First-principles data

| crystal | symmetry | experiment | functional | volume [Å³/atom] |
|---|---|---|---|---|
| tetragonal RbMoRuAs₂ | I4̄m2, No. 119 | - | PBE | 23.5 |
| monoclinic SnSi₄GeC₄ | Cm, No. 8 | - | PET-OMAD-S (machine-learned potential) | 13.0 |
| CuAu-ordered AlGaN₂ | P4̄m2, No. 115 | - | rev-vdW-DF2 | 11.2 |
| monoclinic CoPtCu₅ | Cm, No. 8 | - | PET-OMat-S (machine-learned potential) | 12.4 |
| AlV3 | Fm-3m | - | PBE | 13.9 |
| monoclinic In₆Se₃Te₂S | Cm, No. 8 | - | r²SCAN+D4 | 31.6 |
| InAlAsSb | Pm | - | PET-MAD-S 1.6 (machine-learned potential) | 28.7 |
| orthorhombic PtNiGe₂ | Pmc2₁, No. 26 | - | PBE | 15.3 |
| monoclinic Cd₂SnS₃ | P2₁/m, No. 11 | - | PET-MAD-S 1.6 (machine-learned potential) | 21.6 |
| trigonal Ga₃PAsSb | P3m1, No. 156 | - | PBEsol | 23.7 |
| tetragonal Zr₅Te₄ | I4/m, No. 87 | volume = 24.74 Å³/atom (293 K, diffraction) | PET-OMAD-S (machine-learned potential) | 24.4 |
| cubic aluminum nitride (AlN) | Fm3̄m, No. 225 | AlN (P63mc): volume = 10.43 Å³/atom (diffraction) | SCAN | 8.2 |
| NbCoSn | F-43m | volume = 17.53 Å³/atom (diffraction) | PET-OMat-S (machine-learned potential) | 17.8 |
| triclinic BiSbAsPO₁₀ | P1, No. 1 | - | MACE-MPA-0 (machine-learned potential) | 14.2 |
| monoclinic La₂LuYO₆ | Pm, No. 6 | - | SevenNet-l3i5+D3(BJ) (machine-learned potential) | 14.6 |
| Na5Ag3Se4 | P-43m | - | PBEsol | 23.0 |
| YAgTe2 | P-421m | - | PBEsol | 28.2 |
| monoclinic Sr₂CN₂Cl₂ | C2/m, No. 12 | volume = 20.98 Å³/atom (diffraction) | revPBE | 22.7 |
| AlB2-type magnesium diboride | - | volume = 9.68 Å³/atom (diffraction) | PBE | 9.6 |
| monoclinic In₂AlN₂As | Cm, No. 8 | - | PBEsol | 17.4 |
| monoclinic Ge₂SiN₄ | Pm, No. 6 | - | PET-OMAD-S (machine-learned potential) | 11.7 |
| 4H-SnS2 | P63mc | - | SevenNet-0+D3(BJ) (machine-learned potential) | 22.7 |
| orthorhombic K₄Ag₂SbBi | Amm2, No. 38 | - | PBE | 36.0 |
| monoclinic Sn₃SiS₈ | C2, No. 5 | - | revPBE | 30.8 |